{"formula": "tetragonal Cs₂GeI₄", "sg": "I4/mmm", "xc": "HLE17", "theoretical VBM–CBM gap [eV]": 1.48}
{"formula": "PdNi2InSb", "sg": "P3m1", "xc": "LDA", "density of states within about 0.2 eV of the Fermi energy [states/eV per atom]": 0.510}
{"formula": "tetragonal Cs₂FeBrF₆", "sg": "I4/mmm", "case": "+2.4% uniaxial strain along [110]", "xc": "rMS-RPBEl", "theoretical VBM–CBM gap [eV]": 0.47}
{"formula": "cubic iron monoaluminide (FeAl)", "sg": "Pm-3m", "case": "+2% uniaxial strain along [110]", "xc": "r2SCAN", "density of states within about 0.2 eV of the Fermi energy [states/eV per atom]": 0.933, "Fermi velocity averaged over the Fermi surface [10⁵ m/s]": 3.003, "electron spin polarization in an energy window around EF [%]": -80.77, "maximum local spin moment [μB]": 0.909, "E(ε) − E(0) [meV atom⁻¹]": -0.365, "applied uniaxial stress (σ > 0 for tension) [GPa]": 0.849, "lab value": "unstrained FeAl (Pm-3m): ordered moment 0 μB (for Fe)"}
{"formula": "trigonal SrRu₂O₆", "sg": "P-31m", "case": "+1.5% biaxial strain in the (11-20) plane, other dimensions held", "xc": "N12", "E(ε) − E(0) [meV atom⁻¹]": 3.344, "mean biaxial stress (tension positive) [GPa]": 3.041}
{"formula": "NiAl3", "sg": "Pmmm", "case": "-1.6% biaxial strain in the (010) plane", "xc": "r2SCAN", "density of states within about 0.2 eV of the Fermi energy [states/eV per atom]": 0.392, "Fermi velocity averaged over the Fermi surface [10⁵ m/s]": 7.436, "E(ε) − E(0) [meV atom⁻¹]": 4.997, "mean biaxial stress (tension positive) [GPa]": -3.714}
{"formula": "trigonal Eu₂H₃Cl", "sg": "P-3m1", "case": "+2.4% biaxial strain in the (0001) plane, other dimensions held", "xc": "r2SCAN", "maximum local spin moment [μB]": 6.777, "E(ε) − E(0) [meV atom⁻¹]": 6.533, "mean biaxial stress (tension positive) [GPa]": 2.624}
{"formula": "orthorhombic Ti₄NbW₃Cu₄", "sg": "Pmm2", "xc": "r2SCAN", "V/N [A^3/atom]": 14.8}
{"formula": "tetragonal HfFeNi₆", "sg": "P4/mmm", "case": "-1% uniaxial strain along [001]", "xc": "PBEsol", "V/N [A^3/atom]": 11.5}
{"formula": "tetragonal NbSi₅C₆", "sg": "P-4m2", "xc": "PET-MAD-S 1.6 (machine-learned potential)", "elastic modulus C44 [GPa]": 113.9, "VRH Poisson's ratio": 0.251, "longitudinal wave speed cL in a polycrystal [km s⁻¹]": 9.533, "transverse elastic wave velocity in the polycrystal [km s⁻¹]": 5.494, "Debye temperature (elastic) [K]": 817.4}
{"formula": "orthorhombic CoCuAl₂", "sg": "Cmme", "xc": "r²SCAN+rVV10", "E_f [eV per atom]": -0.36}
{"formula": "monoclinic Na₆CdSn₂", "sg": "C2/m", "xc": "MACE-MPA-0 (machine-learned potential)", "V/N [A^3/atom]": 29.6}